ZrSnTe4 (P3m1), -0.8% biaxial strain in the (0001) plane by PBE+D3(BJ) -> lattice constant a 3.971 Å, lattice constant c 13.17 Å, density 6.647 g/cm³, mean distance to the nearest neighbour 2.916 Å, shortest distance from Te to its first shell of neighbours 2.901 Å, longest distance from Te to its first shell of neighbours 2.937 Å
orthorhombic Be₂ZnF₆ (C222) by SevenNet-l3i5 (machine-learned potential) -> volume 15.4 Å³/atom
monoclinic Ir₂PtNiSi₄ (Pm), +3% uniaxial strain along [001] by PBE -> volume 14.4 Å³/atom
rhombohedral SrAl₂TiO₆ (R32) by SevenNet-l3i5 (machine-learned potential) -> formation energy -2.79 eV/atom
orthorhombic MoWO₅ (Cmmm) by vdW-DF-cx+U -> calculated band gap 0.00 eV
cubic Ti₃Co₃B (Fd3̄m) by PBE -> lattice constant a 11.25 Å
hexagonal ordered GaSe₀.₅S₀.₅ (P6₃mc) by BLYP+D3(BJ) -> electron effective mass 0.12 m_e
wurtzite boron phosphide by PBE -> volume 11.7 Å³/atom [measured: BP (F-43m): volume = 11.68 Å³/atom (diffraction)]
paraelectric lithium niobate (R3̄c) by rSCAN (remark: doubtful: it includes the strain energy of another functional's geometry) -> formation energy -2.84 eV/atom [measured: LiNbO3 (R3c): formation enthalpy = -1338 kJ/mol]
trigonal NaGaSSe (P3m1) by vdW-DF-cx (remark: doubtful: it includes the strain energy of another functional's geometry) -> formation energy -0.35 eV/atom
orthorhombic Mg₂TiB₆ (Cmmm) by PBE -> volume 9.2 Å³/atom
Sr2HfSnO6 (P4/m) by MACE-MPA-0+D3(BJ) (machine-learned potential) -> formation energy -3.07 eV/atom
monoclinic LiScAs₂O₇ (C2) by GLLB-SC -> calculated band gap 6.53 eV
Cd3Hg2S2Te3 (Cm) by LDA -> volume 29.1 Å³/atom
tetragonal Pb₂MgF₆ (I4/mmm) by PBE -> calculated band gap 4.67 eV
monoclinic MoReSe₄ (Cm) by rev-vdW-DF2 -> formation energy -0.40 eV/atom